Calculated properties

With LAK, we obtain for Pd₈In [I4/mmm, tetragonal] (remark: doubtful: it includes the strain energy of another functional's geometry) a formation energy from the elements of -0.18 eV/atom. Calculations on Al₃BP₄ [Cm, monoclinic] with GGA-PBEsol yield a formation energy from the elements of -0.39 eV/atom. Calculations on Mn2CuCoSe4 [P-42m] with r2SCAN-L (remark: doubtful: it includes the strain energy of another functional's geometry) yield a formation energy from the elements of -0.44 eV/atom. With vdW-DF3-opt2, we obtain for HfTa₂Zr₃GaBi₂ [Amm2, orthorhombic] (remark: doubtful: it includes the strain energy of another functional's geometry) a formation energy from the elements of -0.24 eV/atom. Calculations on CoNiAs [F4̄3m, cubic] with r2SCAN meta-GGA yield a formation energy from the elements of -0.11 eV/atom. With N12, we obtain for LaScPd5PtSi [Cm] (remark: doubtful: it includes the strain energy of another functional's geometry) a formation energy from the elements of -0.86 eV/atom. With BEEF-vdW, we obtain for Pt₃Cu₂In [Cmmm, orthorhombic] (remark: doubtful: it includes the strain energy of another functional's geometry) a formation energy from the elements of -0.26 eV/atom. Calculations on Ti₅S₄ [I4/m, tetragonal] with LAK (remark: doubtful: it includes the strain energy of another functional's geometry) yield a formation energy from the elements of -1.33 eV/atom. Calculations on CuAu-ordered CuInS₂ [P4̄m2, tetragonal] with DFT-LDA (remark: doubtful: it includes the strain energy of another functional's geometry) yield a formation energy from the elements of -0.57 eV/atom. When CuInS2 (I-42d) is measured, the formation enthalpy is -221.7 kJ/mol. With PET-OMat-S (machine-learned potential), we obtain for Fe₁₃In₂Ga [Amm2, orthorhombic] a formation energy from the elements of 0.09 eV/atom. Calculations on Sc₄ZrRh₅ [P4/mmm, tetragonal] with PET-OMat-S (machine-learned potential) yield a formation energy from the elements of -0.96 eV/atom. Calculations on Ba₄SbTe₂Br [I4/mmm, tetragonal] with DFT-LDA (remark: doubtful: it includes the strain energy of another functional's geometry) yield a formation energy from the elements of -1.71 eV/atom. With r2SCAN+rVV10, we obtain for Ni₃Ag₃Sn₂ [R3̄m, rhombohedral] (remark: doubtful: it includes the strain energy of another functional's geometry) a formation energy from the elements of 0.03 eV/atom. With DFT-LDA, we obtain for Ti6Rh7Al16 [Fm-3m] (remark: doubtful: it includes the strain energy of another functional's geometry) a formation energy from the elements of -0.74 eV/atom. Calculations on SmSeO₃Cl [Pnma, orthorhombic] with MACE-MPA-0 (machine-learned potential) yield a formation energy from the elements of -2.18 eV/atom. With r2SCAN meta-GGA, we obtain for HfVO₄ [C2/m, monoclinic] a formation energy from the elements of -3.16 eV/atom. With DFT-LDA, we obtain for Li4SnO4 [Cmcm] (remark: doubtful: it includes the strain energy of another functional's geometry) a formation energy from the elements of -2.09 eV/atom. With MACE-MPA-0 (machine-learned potential), we obtain for VCu₈ [I4/mmm, tetragonal] (remark: not the ground state) a formation energy from the elements of 0.09 eV/atom. Calculations on marcasite-type OsTe₂ with r2SCAN meta-GGA yield a formation energy from the elements of -0.15 eV/atom. Calculations on AlS [C2/m] with r2SCAN+D3(BJ) yield a formation energy from the elements of -1.02 eV/atom. Calculations on FePt₂Au [R3̄m, rhombohedral] with r2SCAN+rVV10 (remark: doubtful: it includes the strain energy of another functional's geometry) yield a formation energy from the elements of -0.15 eV/atom. With DFT-LDA, we obtain for Y₂FeAl₆ [Fm3̄m, cubic] (remark: doubtful: it includes the strain energy of another functional's geometry) a formation energy from the elements of -0.48 eV/atom. With PET-MAD-S 1.6 (machine-learned potential), we obtain for Na₂AgCl₃ [I4/mmm, tetragonal] a formation energy from the elements of -1.62 eV/atom. Calculations on Tl₃AsSe₃ [R3m, rhombohedral] with PET-OMAD-S (machine-learned potential) yield a formation energy from the elements of -0.26 eV/atom. With r2SCAN meta-GGA, we obtain for Co₆Pd₂FeNi [Amm2, orthorhombic] (remark: doubtful: it includes the strain energy of another functional's geometry) a formation energy from the elements of 0.04 eV/atom. With optPBE-vdW, we obtain for La₂Zn₄Ge₂CN [C2/m, monoclinic] a formation energy from the elements of -0.36 eV/atom. With N12, we obtain for MnCu₃Te₄ [P4̄3m, cubic] (remark: doubtful: it includes the strain energy of another functional's geometry) a formation energy from the elements of -0.09 eV/atom. Calculations on Zr3CuAl3Si2 [P-62m] with DFT-LDA (remark: doubtful: it includes the strain energy of another functional's geometry) yield a formation energy from the elements of -0.68 eV/atom. With r2SCAN+D3(BJ)-ATM, we obtain for Zr8Zn3CdO2 [P1] (remark: doubtful: it includes the strain energy of another functional's geometry) a formation energy from the elements of -0.99 eV/atom. Calculations on Co₂PtNi₈ [C2/m, monoclinic] with vdW-DF-C09 (remark: doubtful: it includes the strain energy of another functional's geometry) yield a formation energy from the elements of -0.02 eV/atom. Calculations on Mo₂SSe₃ [Pmn2₁, orthorhombic] with HSE06 hybrid DFT (remark: doubtful: it includes the strain energy of another functional's geometry) yield a formation energy from the elements of -0.79 eV/atom. With r2SCAN+SOC, we obtain for LaPd₃In₂ [P6₃/mmc, hexagonal] (remark: doubtful: it includes the strain energy of another functional's geometry) a formation energy from the elements of -0.76 eV/atom.